{"compound": "CoB (cobalt monoboride)", "space_group": "Pnma, #62", "method": "the RPA on the bulk modulus (on r2SCAN's orbitals)", "bulk modulus in the random-phase approximation [GPa]": 314}
{"compound": "Ti2GaN MAX phase", "method": "the RPA on the bulk modulus (on r2SCAN's orbitals)", "bulk modulus in the random-phase approximation [GPa]": 169, "experiment": "bulk modulus = 189 GPa (powder, synchrotron XRD in a diamond anvil cell to 50 GPa)"}
{"compound": "ZnAl2Te4 (zinc aluminum telluride)", "space_group": "I-4, #82", "method": "the RPA on the bulk modulus (on r2SCAN's orbitals)", "bulk modulus in the random-phase approximation [GPa]": 36}
{"compound": "RuAsTe", "space_group": "P2_1/c, #14", "method": "the RPA on the bulk modulus (on r2SCAN's orbitals)", "bulk modulus in the random-phase approximation [GPa]": 135}